Simulation summary

1. HoPd3S4 (space group No. 223): r²SCAN mean atomic volume 18.4 A^3/atom
2. Cs6Ta3Ni3Zn4As10 (space group P-4m2): r²SCAN+rVV10 mean atomic volume 27.0 A^3/atom
3. In4Se6Zr (space group No. 164): r²SCAN+rVV10 shear modulus G 17 GPa, E 42 GPa
4. Ca3O6W (space group No. 14): r²SCAN+rVV10 compression modulus 136 GPa
5. Na13Nb4O17 (space group P-1): HSE calculated band gap Eg 2.98 eV
6. V2O5 (space group P4/nmm): r²SCAN+U mean atomic volume 13.0 A^3/atom; vs lab value: V2O5 (Pmmn): volume 12.65 Å³/atom (diffraction)
7. CsRh48Te8 (space group No. 111): r²SCAN+rVV10 mean atomic volume 17.4 A^3/atom
8. MgNb4O10 (space group P1): G₀W₀@r²SCAN (with r²SCAN's spin-orbit coupling added) minimum vertical band gap from one-shot GW with spin-orbit coupling 1.20 eV, calculated energy difference between the lowest direct and fundamental quasiparticle gaps (G₀W₀ including spin–orbit coupling) 0.03 eV
9. AcS4Y2 (space group No. 63): GGA-PBEsol mean atomic volume 23.8 A^3/atom
10. H9N5O17 (space group No. 173): HSE calculated band gap Eg 4.02 eV
11. Co11InNi2 (space group No. 129): r²SCAN weighted surface energy γ̄ (Wulff shape) 1.15 J/m^2, relative area of the most exposed facet family in the Wulff construction 64 %, Wulff shape elongation 1
12. CsLiO (space group P21/c): r²SCAN+rVV10 compression modulus 21 GPa